Within DFT-r2SCAN, rhombohedral lithium metaantimonate (LiSbO3) (space group R3c) is found to have a volume of 10.2 Å³/atom. When LiSbO3 (Pnna) is measured, the volume is 10.78 Å³/atom (diffraction).

tetragonal Fe4F13 (space group P4/mmm) (transition: Néel) was studied in r²SCAN+U fit to orders, Monte Carlo, where its Néel temperature by the fit to orders equals 436 K.

inverse perovskite Ti3InC was studied in DFT-r2SCAN, where its shear modulus equals 98 GPa and its Young's modulus equals 244 GPa.

Ge2Sb2Te5 (space group P3m1) was studied in rev-vdW-DF2, where its volume equals 30.4 Å³/atom.

monoclinic Ni3O2(OH)4 (space group C2/m) was studied in DFT-r2SCAN, where its energy of formation equals -1.06 eV/atom.

KIO (space group Cmcm) was studied in r²SCAN+rVV10, where its volume equals 24.1 Å³/atom.

monoclinic SrB2O3F2 (space group P2_1/c) was studied in DFT-r2SCAN, where its calculated least direct gap equals 8.54 eV.

cubic Ba2NiUO6 (space group Fm-3m) was studied in DFT-r2SCAN, where its calculated least direct gap equals 1.37 eV.

Within r²SCAN+rVV10, monoclinic Na2Tl10O5Cl2 (space group P2/m) is found to have a bulk modulus of 26 GPa.

Within a learned potential, quasi-harmonic to first order, on a structure that the potential relaxed and DFT didn't, monoclinic RbKPtC2 (space group P2_1/m) is found to have a mean linear thermal expansion at 300 K by a learned potential of 17.8 10⁻⁶/K, a mean Grüneisen parameter at 300 K by a learned potential of 1.13 and a thermal pressure coefficient at 300 K by a learned potential of 1.57 MPa/K.

Within r²SCAN+U, MnRuO3 (space group R-3) is found to have an energy of formation of -1.55 eV/atom.

Within r²SCAN+rVV10, ZnCN2 (space group R-3m) is found to have a bulk modulus of 129 GPa.